Calculated properties

ZrPtSi2 (Pmn2_1) by GGA-PBEsol → maximum first-shell Zr–neighbour separation r_max 3.522 Å
PdCoOSe (R3m), +1.5% axial strain in the [0001] direction by r²SCAN → average DOS within approximately ±0.2 eV of the Fermi level 0.512 states/eV per atom, mean Fermi speed 2.606 10⁵ m/s
Ta5VN6 (P-62m) by GGA-PBEsol → average DOS within approximately ±0.4 eV of the Fermi level 0.158 states/eV per atom
TiMoS4 (Pm) by HSE03 → calculated E_g 0.00 eV
AlN, uniaxially strained by +1.6% along [0001], zero transverse strain by GGA-PBE → mean nearest-neighbor separation 1.914 Å, smallest first-neighbour distance of nitrogen 1.914 Å, maximum first-shell N–neighbour separation r_max 1.935 Å
half-Heusler LuAuSn, 3 GPa by GGA-PBE → average DOS within approximately ±0.2 eV of the Fermi level 0.074 states/eV per atom
PdCoOS (R3m), (11-20)-plane biaxial strain: +1% by GGA-PBEsol → out-of-plane strain ε_⊥ for the (11-20) orientation -1.049 %
Y2V2Rh3Al7 (Cmcm) by GGA-PBE → highest spin magnetic moment among all atomic sites 1.090 Bohr magnetons
PtGe3Se3Te (P4/mmm) by GGA-PBE → average DOS within approximately ±0.2 eV of the Fermi level 0.297 states/eV per atom
Ba2ScNbSe6 (Fm-3m) by mBJ (remark: doubtful: the gap is so narrow that the bands may be crossed or inverted) → calculated minimum direct energy gap 0.046 eV
ordered Mg0.75Zn0.25O (Imm2), -2% axial strain in the [100] direction by GGA-PBE → calculated minimum direct energy gap 2.721 eV
WSeO6 (P4/mmm) by GGA-PBE (remark: doubtful: it includes the strain energy of another functional's geometry) → E_f -0.92 eV per atom
RuCoPtNi (Pmmm) by MACE-MPA-0 (machine-learned potential) → lowest q = 0 optical phonon frequency ν_opt (minus sign if imaginary) 102.5 1/cm
GaBSb2 (P-4m2) by r²SCAN → volumetric mass density 5.798 g/cm^3, mean nearest-neighbor separation 2.420 Å, length of lattice vector a 3.997 Å, lattice parameter c 5.809 Å, average Sb-site bond length (4 nearest neighbors) 2.475 Å
PdNi6Cu2Sn3 (P-3m1), (0001)-plane biaxial strain: -3% by GGA-PBEsol → volume per atom 12.6 Å^3/atom
HfZr2VO8 (Pmm2) by GGA-PBE → volume per atom 11.0 Å^3/atom
TiTa3NbC5 (Imm2), +1.5% uniaxial strain along [001] by WC → average DOS within approximately ±0.2 eV of the Fermi level 0.315 states/eV per atom
Y4Pd4AlBi (P4/m) by GGA-PBE → calculated E_g 0.00 eV
Ta4FeTe4Se4 (F-43m) by GGA-PBE (remark: not the ground state) → net magnetization 0.31 μB per atom
Ni, opposite spins on successive (111) layers by LDA → highest spin magnetic moment among all atomic sites 0.156 Bohr magnetons [lab value: Ni (Fm-3m): ordered moment = 0.62 μB (for Ni, neutron scattering)]
PtNi3Ge2Si2 (Pm), uniaxially strained by +3% along [001], zero transverse strain by GGA-PBE → average DOS within approximately ±0.2 eV of the Fermi level 0.339 states/eV per atom
ZrTa2NbN4 (P3m1) by SCAN → calculated E_g 0.00 eV
MgZn2O3 (P6_3mc) by SCAN → calculated minimum direct energy gap 1.724 eV [lab value: MgZn2O3 (alloy, P63mc): band gap = 3.99 eV (film, optical transmission)]
NaNiInF6 (P321) by PBE+U → volume per atom 13.3 Å^3/atom